Simulation summary

r2SCAN+U ΔSCF, scaled to measurement gives LiBaMgAlGeN4 (I-4) (site: Ba1) an estimated lowest 4f→5d absorption energy of Ce³⁺ of 2.10 eV.
PBEsol ΔSCF, scaled to measurement predicts that MgLaCaPN4 (I-4) has an estimated lowest 4f→5d absorption energy of Ce³⁺ of 2.48 eV.
PBEsol ΔSCF, scaled to measurement gives Li4Sr2CaSi2N6 (C2/m) an estimated lowest 4f→5d absorption energy of Ce³⁺ of 2.40 eV.
r2SCAN+U ΔSCF, scaled to measurement gives Hf2Al3La2NaO12 (I41/acd) an estimated lowest 4f→5d absorption energy of Ce³⁺ of 2.98 eV.
r2SCAN+U ΔSCF, scaled to measurement predicts that Sc3Gd2Rb5O10 (Cmcm) has an estimated lowest 4f→5d absorption energy of Ce³⁺ of 2.06 eV.
PBEsol ΔSCF, scaled to measurement predicts that ScLuBa2H2O4 (P3121) has an estimated lowest 4f→5d absorption energy of Ce³⁺ of 2.04 eV.
r2SCAN+U ΔSCF, scaled to measurement gives Sr3SiO5 (P4/ncc) an estimated lowest 4f→5d absorption energy of Ce³⁺ of 2.95 eV.
r2SCAN+U ΔSCF, scaled to measurement predicts that LaOI (P4/nmm) has an estimated lowest 4f→5d absorption energy of Ce³⁺ of 3.26 eV.
r2SCAN+U ΔSCF, scaled to measurement predicts that Mo2MgCaO8 (C2/m) has an estimated lowest 4f→5d absorption energy of Ce³⁺ of 3.46 eV.
PBEsol ΔSCF, scaled to measurement gives CaMgW2O8 (P21/c) an estimated lowest 4f→5d absorption energy of Ce³⁺ of 3.66 eV.
r2SCAN+U ΔSCF, scaled to measurement gives ThBaO3 (Pnma) (site: Th) an estimated lowest 4f→5d absorption energy of Ce³⁺ of 2.93 eV.
PBEsol ΔSCF, scaled to measurement predicts that La12OCl34 (Pm) (site: La5) has an estimated lowest 4f→5d absorption energy of Ce³⁺ of 3.51 eV.
r2SCAN+U ΔSCF, scaled to measurement predicts that orthorhombic LaYO3 (Pnma) has an estimated lowest 4f→5d absorption energy of Ce³⁺ of 3.80 eV.
PBEsol ΔSCF, scaled to measurement gives GdNaBr4 (P2/c) an estimated lowest 4f→5d absorption energy of Ce³⁺ of 3.62 eV.
r2SCAN+U ΔSCF, scaled to measurement predicts that Mg3CaLiN3 (R3m) has an estimated lowest 4f→5d absorption energy of Ce³⁺ of 1.85 eV.
r2SCAN+U ΔSCF, scaled to measurement gives Mg4Sr3ON4 (P2/m) an estimated lowest 4f→5d absorption energy of Ce³⁺ of 1.82 eV.
PBEsol ΔSCF, scaled to measurement gives Mg2Ba3K2H12 (R-3m) an estimated lowest 4f→5d absorption energy of Ce³⁺ of 2.44 eV.
r2SCAN+U ΔSCF, scaled to measurement gives Cs2BaSrI6 (P21/c) an estimated lowest 4f→5d absorption energy of Ce³⁺ of 3.28 eV.
r2SCAN+U ΔSCF, scaled to measurement predicts that YScO2(O2) (Cm) has an estimated lowest 4f→5d absorption energy of Ce³⁺ of 2.69 eV.
r2SCAN+U ΔSCF, scaled to measurement predicts that AlSr2BaO4F (I4/mcm) has an estimated lowest 4f→5d absorption energy of Ce³⁺ of 3.39 eV.
PBEsol ΔSCF, scaled to measurement gives ordered Li4Sr1.5Ca1.5Si2N6 (P2) an estimated lowest 4f→5d absorption energy of Ce³⁺ of 2.44 eV.
r2SCAN+U ΔSCF, scaled to measurement gives LuLaI6 (R3) an estimated lowest 4f→5d absorption energy of Ce³⁺ of 3.14 eV.
PBEsol ΔSCF, scaled to measurement gives AlLaSr2O5 (P21/c) an estimated lowest 4f→5d absorption energy of Ce³⁺ of 2.92 eV.
PBEsol ΔSCF, scaled to measurement gives Ba3Si2O5Br4 (P4212) (remark: in a strongly distorted host) an estimated lowest 4f→5d absorption energy of Ce³⁺ of 3.77 eV.
r2SCAN+U ΔSCF, scaled to measurement predicts that InBaI3 (P21/c) has an estimated lowest 4f→5d absorption energy of Ce³⁺ of 2.94 eV.
r2SCAN+U ΔSCF, scaled to measurement predicts that Ca2SiS4 (Pnma) has an estimated lowest 4f→5d absorption energy of Ce³⁺ of 2.63 eV.
r2SCAN+U ΔSCF, scaled to measurement gives CaSrLi2NaPN4 (P21) an estimated lowest 4f→5d absorption energy of Ce³⁺ of 1.97 eV.
PBEsol ΔSCF, scaled to measurement gives Cs2LuYSi2S8 (P21) an estimated lowest 4f→5d absorption energy of Ce³⁺ of 2.93 eV.
PBEsol ΔSCF, scaled to measurement predicts that SrSiN2 (P21/c) has an estimated lowest 4f→5d absorption energy of Ce³⁺ of 3.16 eV.
r2SCAN+U ΔSCF, scaled to measurement gives CaAlO4B (Ccc2) an estimated lowest 4f→5d absorption energy of Ce³⁺ of 3.74 eV.
r2SCAN+U ΔSCF, scaled to measurement predicts that MgCaSiS4 (Pnma) has an estimated lowest 4f→5d absorption energy of Ce³⁺ of 2.78 eV.
r2SCAN+U ΔSCF, scaled to measurement gives Cs2KGdH6 (Fm-3m) an estimated lowest 4f→5d absorption energy of Ce³⁺ of 2.17 eV.